Calculated properties

RuIrNiCu (space group Pmm2), -1.5% uniaxial strain along [100] by GGA-PBE → cell length a 2.646 Å, cell parameter along the b axis 3.744 Å, c-axis lattice parameter 5.188 Å, ρ_calc 13.43 g/cm^3, mean nearest-neighbor separation 2.573 Å, minimum distance from Ni to its nearest neighbors 2.574 Å
Sn2In2Au (space group Aea2) by GGA-PBEsol → cell length a 6.275 Å, cell parameter along the b axis 6.543 Å, c-axis lattice parameter 11.81 Å, ρ_calc 9.096 g/cm^3, mean nearest-neighbor separation 2.827 Å, minimum distance from In to its nearest neighbors 2.822 Å
AsGa2AlN4 (space group P-4m2) by GGA-PBEsol → cell length a 3.217 Å, c-axis lattice parameter 9.366 Å, ρ_calc 5.095 g/cm^3, mean nearest-neighbor separation 1.960 Å, minimum distance from As to its nearest neighbors 2.151 Å, largest As–ligand distance in the first coordination shell 2.151 Å
Ti2La3N3O4 (space group I-4m2), (001) in-plane biaxial strain of -3% by GGA-PBEsol → cell length a 3.787 Å, c-axis lattice parameter 21.16 Å, ρ_calc 6.768 g/cm^3, mean nearest-neighbor separation 2.127 Å, minimum distance from La to its nearest neighbors 2.367 Å, largest La–ligand distance in the first coordination shell 2.932 Å
Co6TiGe6 (space group P6/mmm), (11-20) in-plane biaxial strain of -1% by GGA-PBEsol → cell length a 4.934 Å, c-axis lattice parameter 7.564 Å, ρ_calc 8.644 g/cm^3, mean nearest-neighbor separation 2.399 Å, minimum distance from Ge to its nearest neighbors 2.358 Å, largest Ge–ligand distance in the first coordination shell 2.580 Å
HgTi2C2 (space group P4mm), +0.75% axial strain in the [110] direction by GGA-PBE → cell length a 4.022 Å, c-axis lattice parameter 5.340 Å, ρ_calc 6.157 g/cm^3, mean nearest-neighbor separation 2.111 Å, minimum distance from Hg to its nearest neighbors 2.232 Å, largest Hg–ligand distance in the first coordination shell 2.232 Å
Cd2Ni3Co3C2 (space group P4mm) by GGA-PBE → cell length a 3.848 Å, c-axis lattice parameter 7.693 Å, ρ_calc 8.773 g/cm^3, mean nearest-neighbor separation 2.072 Å
V4TlO10 (space group C2/m) by PBE+U → cell length a 11.76 Å, cell parameter along the b axis 3.712 Å, c-axis lattice parameter 10.09 Å, conventional unit cell angle β 100.8 degrees; vs experiment: a = 11.609, b = 3.688, c = 9.629 Å (diffraction, on the paper's own axes)
Ir4ScSr (space group F-43m) by GGA-PBEsol → cell length a 7.489 Å, ρ_calc 14.25 g/cm^3, mean nearest-neighbor separation 2.796 Å, minimum distance from Sr to its nearest neighbors 3.106 Å, largest Sr–ligand distance in the first coordination shell 3.243 Å
Ni2HfSi2 (space group I4/mmm), +1% axial strain in the [001] direction by GGA-PBEsol → cell length a 3.696 Å, c-axis lattice parameter 9.700 Å, ρ_calc 8.822 g/cm^3, mean nearest-neighbor separation 2.368 Å, minimum distance from Ni to its nearest neighbors 2.246 Å, largest Ni–ligand distance in the first coordination shell 2.246 Å
GaSc2N3 (space group Immm) by GGA-PBE → cell length a 3.143 Å, cell parameter along the b axis 4.516 Å, c-axis lattice parameter 9.324 Å, ρ_calc 5.061 g/cm^3, mean nearest-neighbor separation 2.193 Å
Ga3AlP2As2 (space group Cm), -0.75% uniaxial strain along [001] by GGA-PBE → cell length a 13.20 Å, cell parameter along the b axis 3.986 Å, c-axis lattice parameter 6.834 Å, ρ_calc 4.204 g/cm^3, mean nearest-neighbor separation 2.407 Å, minimum distance from Al to its nearest neighbors 2.387 Å
CuSrP (space group P63/mmc) by GGA-PBE → cell length a 4.133 Å, c-axis lattice parameter 8.557 Å, ρ_calc 4.780 g/cm^3, mean nearest-neighbor separation 2.659 Å; vs experiment: a = 4.146, c = 8.376 Å (X-ray diffraction)
InCdScO4 (space group R3m), P = 7.5 GPa by GGA-PBEsol → cell length a 3.404 Å, c-axis lattice parameter 27.40 Å, ρ_calc 6.091 g/cm^3, mean nearest-neighbor separation 2.074 Å, minimum distance from Cd to its nearest neighbors 2.128 Å, largest Cd–ligand distance in the first coordination shell 2.153 Å
Pb5Zr3Ti2O15 (space group R3m), -2.4% biaxial strain in the (0001) plane by GGA-PBE → cell length a 5.673 Å, c-axis lattice parameter 36.95 Å, ρ_calc 7.961 g/cm^3, mean nearest-neighbor separation 2.071 Å, minimum distance from O to its nearest neighbors 1.870 Å, largest O–ligand distance in the first coordination shell 2.481 Å
NiPd2PtSi4 (space group Pm), (001) in-plane biaxial strain of +1.5% by GGA-PBEsol → cell length a 5.514 Å, cell parameter along the b axis 3.528 Å, c-axis lattice parameter 5.835 Å, ρ_calc 8.470 g/cm^3, mean nearest-neighbor separation 2.379 Å, minimum distance from Si to its nearest neighbors 2.352 Å
ZrNbTi2Si4 (space group Pmm2), at 2.5 GPa by GGA-PBEsol → cell length a 3.624 Å, cell parameter along the b axis 7.570 Å, c-axis lattice parameter 4.395 Å, ρ_calc 5.401 g/cm^3, mean nearest-neighbor separation 2.604 Å, minimum distance from Nb to its nearest neighbors 2.587 Å
wolframite-type iron tungstate, +1.6% axial strain in the [001] direction by GGA-PBE → cell length a 4.702 Å, cell parameter along the b axis 5.713 Å, c-axis lattice parameter 5.070 Å, ρ_calc 7.404 g/cm^3, mean nearest-neighbor separation 1.911 Å, minimum distance from O to its nearest neighbors 1.828 Å; vs experiment: FeWO4 (P2/c): a = 4.742, b = 5.722, c = 4.971 Å (synchrotron powder XRD, on the paper's own axes); unstrained FeWO4 (P2/c): density 7.5 g/cm³
Mn2V2O3F9 (space group P1) by PBE+U → cell length a 5.238 Å, cell parameter along the b axis 5.253 Å, c-axis lattice parameter 9.452 Å
wurtzite boron nitride, +2% axial strain in the [1-100] direction by DFT-LDA → cell length a 2.563 Å, c-axis lattice parameter 4.176 Å, ρ_calc 3.508 g/cm^3, mean nearest-neighbor separation 1.556 Å, minimum distance from N to its nearest neighbors 1.556 Å, largest N–ligand distance in the first coordination shell 1.574 Å; vs experiment: unstrained BN (w-BN, P63mc): a = 2.55, c = 4.213 Å (298 K, X-ray structural analysis); unstrained BN (wurtzite, P63mc): density 3.48 g/cm³ (300 K)
TaHfVSe6 (space group P3m1), (0001) in-plane biaxial strain of +3% by PBE+D3(BJ) → cell length a 3.622 Å, c-axis lattice parameter 17.63 Å, ρ_calc 7.331 g/cm^3, mean nearest-neighbor separation 2.605 Å, minimum distance from Se to its nearest neighbors 2.536 Å, largest Se–ligand distance in the first coordination shell 2.653 Å
Janus SnSSe (space group P3m1), (0001) in-plane biaxial strain of +1% by PBE+D3(BJ) → cell length a 3.791 Å, c-axis lattice parameter 5.847 Å, ρ_calc 5.242 g/cm^3, mean nearest-neighbor separation 2.654 Å, minimum distance from Sn to its nearest neighbors 2.626 Å, largest Sn–ligand distance in the first coordination shell 2.710 Å
Zr3Si3N8 (space group P-6), -1.6% biaxial strain in the (0001) plane by GGA-PBE → cell length a 8.264 Å, c-axis lattice parameter 3.200 Å, ρ_calc 4.124 g/cm^3, mean nearest-neighbor separation 1.836 Å, minimum distance from Zr to its nearest neighbors 2.005 Å, largest Zr–ligand distance in the first coordination shell 2.116 Å
Zn3MnP2O9 (space group C2/m) by PBE+U → cell length a 10.24 Å, cell parameter along the b axis 8.304 Å, c-axis lattice parameter 9.802 Å, conventional unit cell angle β 121.4 degrees
SnSi4 (space group Cm), +1% biaxial strain in the (010) plane by GGA-PBE → cell length a 13.49 Å, cell parameter along the b axis 4.006 Å, c-axis lattice parameter 9.953 Å, ρ_calc 3.275 g/cm^3, mean nearest-neighbor separation 2.425 Å, minimum distance from Sn to its nearest neighbors 2.571 Å
AlFeBi2O6 (space group R3) by GGA-PBEsol → cell length a 5.474 Å, c-axis lattice parameter 13.56 Å, ρ_calc 8.451 g/cm^3, mean nearest-neighbor separation 1.996 Å
W2FeKO8 (space group P-3m1) by PBE+U → cell length a 5.812 Å, c-axis lattice parameter 7.302 Å
Ni3AuCu2Sn2 (space group Pm), -2.4% biaxial strain in the (001) plane by GGA-PBEsol → cell length a 5.234 Å, cell parameter along the b axis 4.211 Å, c-axis lattice parameter 5.351 Å, ρ_calc 11.07 g/cm^3, mean nearest-neighbor separation 2.535 Å, minimum distance from Cu to its nearest neighbors 2.498 Å
AlBNP (space group Pmm2) by r²SCAN+rVV10 → cell length a 3.222 Å, cell parameter along the b axis 7.201 Å, c-axis lattice parameter 5.643 Å, ρ_calc 2.100 g/cm^3, mean nearest-neighbor separation 1.758 Å
Mo2Ta3C5 (space group Immm), (100) in-plane biaxial strain of -1% by GGA-PBE → cell length a 3.146 Å, cell parameter along the b axis 4.393 Å, c-axis lattice parameter 15.58 Å, ρ_calc 12.26 g/cm^3, mean nearest-neighbor separation 2.196 Å, minimum distance from Ta to its nearest neighbors 2.196 Å
BiCoS3 (space group P4mm), +2% uniaxial strain along [001] by GGA-PBEsol → cell length a 4.024 Å, ρ_calc 6.228 g/cm^3, mean nearest-neighbor separation 2.307 Å, minimum distance from Bi to its nearest neighbors 2.831 Å, largest Bi–ligand distance in the first coordination shell 3.013 Å, average transverse strain -0.907 %
TaSiC2 (space group P3m1), +2.25% uniaxial strain along [0001] by GGA-PBE → cell length a 3.202 Å, c-axis lattice parameter 17.03 Å, ρ_calc 7.676 g/cm^3, mean nearest-neighbor separation 1.979 Å, minimum distance from Si to its nearest neighbors 1.924 Å, largest Si–ligand distance in the first coordination shell 2.009 Å